Computed values

Formula  Symmetry  Case  Functional  Remark  Result  measured
zinc-blende GaP  F-43m  +2% biaxial strain in the (110) plane  PBEsol0  -  theoretical smallest direct gap 2.895 eV  unstrained GaP (zincblende, F-43m): smallest direct gap 2.78 eV (300 K)
ZrTiTe4  P-3m1  -  r2SCAN meta-GGA  -  density of states within about 0.2 eV of the Fermi level 0.345 states/eV per atom  -
Sb2Se3  Pnma, orthorhombic  -0.5% uniaxial deformation along [001]  PBE+D3(BJ)  -  hole mass (harmonic mean over directions) 0.400 m_e; energy relative to the unstrained cell 0.105 meV/atom; uniaxial stress, positive in tension -0.238 GPa  -
GeSi3O8  Pmmm, orthorhombic  -1% uniaxial deformation along [001]  CHGNet 0.3.0+D3(BJ) (machine-learned potential)  -  volume 8.2 Å³/atom  -
In2AlP2As  P3m1  -  PBE+D4  -  bulk modulus 67 GPa  -
half-Heusler BiPtLu  -  -  r2SCAN meta-GGA  -  volume 24.2 Å³/atom  -
NbScO4  P-4m2, tetragonal  -  DFT (PBEsol)  -  volume 10.4 Å³/atom  -
VMoW2S8  Pmm2, orthorhombic  +0.75% (010) biaxial strain  PBE+D3(BJ)  -  lattice constant a 3.174 Å; lattice constant b 11.88 Å; lattice constant c 5.502 Å; density 6.170 g/cm³; mean distance to the nearest neighbour 2.383 Å; shortest distance from W to its first shell of neighbours 2.387 Å  -
B2 TaRu  Pm-3m  -  PET-OMat-S (machine-learned potential)  -  volume 15.9 Å³/atom  volume 16.19 Å³/atom (diffraction)
ZrSi2O6  C2, monoclinic  -1% uniaxial deformation along [100]  HSE06@PBE  -  theoretical band gap 6.87 eV  -
AlInSb2  P-4m2, tetragonal  -  DFT (PBE)  -  volume 33.3 Å³/atom  -
HfCd2SiN4  Pc, monoclinic  -  DFT (PBE)  -  mean electron mass 0.37 m_e  -
Pt2Ge  P63/mmc, hexagonal  with the lattice vectors of Ni2Ge  DFT (PBE)  -  mean distance to the nearest neighbour 2.401 Å; mean distance from the Pt site to its first shell of neighbours 2.597 Å  -
antifluorite Li2S  Fm-3m  +2% biaxial strain in the (001) plane  AM05  -  static permittivity 8.1  -
AlHf3C2 MAX phase  -  -  DFT (PBEsol)  -  elastic constant C33 293.5 GPa; elastic constant C44 121.0 GPa; Poisson's ratio (Hill average) 0.192; longitudinal speed of sound in a polycrystal 5.545 km/s; transverse speed of sound in a polycrystal 3.424 km/s; elastic Debye temperature 456.2 K  -
Sn2TiSe6  R-3, rhombohedral  -0.5% (0001) biaxial strain  PBE+D3(BJ)  -  density of states within about 0.2 eV of the Fermi level 0.416 states/eV per atom; energy relative to the unstrained cell 0.291 meV/atom; mean in-plane stress, positive in tension -0.471 GPa  -
MoCoEu2O6  Immm, orthorhombic  -  PBE+U  -  largest spin moment on one atom 6.710 μB  -
Ta4Ti3C7  Cm  -3% biaxial strain in the (001) plane  SevenNet-0 (machine-learned potential)  -  volume 10.5 Å³/atom  -
CsFeS2  Immm  +1.5% biaxial strain in the (001) plane  SevenNet-0 (machine-learned potential)  -  energy relative to the unstrained cell 1.390 meV/atom; mean in-plane stress, positive in tension 0.478 GPa  -
VSnGe2  Pmm2, orthorhombic  with the lattice vectors of SnSiGe2  DFT (PBEsol)  doubtful  net moment 0.25 μB/atom  -
NiAgIr6  P-6m2, hexagonal  -  LDA (VWN)  -  net moment 0.00 μB/atom  -
MoPBr  P-6m2, hexagonal  -  DFT-LDA  -  volume 17.6 Å³/atom  -
ZrCe3O8  P4/mmm, tetragonal  initial symmetry P-4m2  DFT (PBEsol)  -  volume 12.5 Å³/atom  -
wurtzite InSb  -  -  DFT-LDA  -  volume 33.7 Å³/atom  InSb (F-43m): volume 33.85 Å³/atom (diffraction)